Computed values

rVV10 gives C26H17F2NO4 (P-1) a cell parameter a of 9.191 Å, a b-axis lattice constant of 9.338 Å, a cell parameter along the c axis of 12.13 Å, a theoretical density of 1.526 g cm⁻³, a ⟨dNN⟩ of 1.177 Å and a minimum first-shell coordination distance d_min of O of 1.219 Å. Experiment gives it a = 9.309, b = 9.593, c = 12.074 Å (single crystal, 173 K, single-crystal X-ray diffraction, on the paper's own axes).

SCAN predicts that CsCl-type PdIn (under biaxial strain of +3.6% in the (110) plane) has a reflectance R at λ = 589 nm of 49.70 %, a refractive index n (λ = 589 nm) of 1.780, an Im(ñ) at 589 nm of 2.535, a refractive index n (λ = 193 nm) of 1.520 and an Im(ñ) at 193 nm of 2.196.

PET-OMat-S (machine-learned potential) predicts that LaPdGeN (P4/nmm, No. 129) has an atomic volume of 17.8 Å³ per atom.

r²SCAN-L gives WCu3 (Fm-3m, No. 225) (under biaxial strain of -1.2% in the (001) plane) a calculated electronic band gap of 0.00 eV.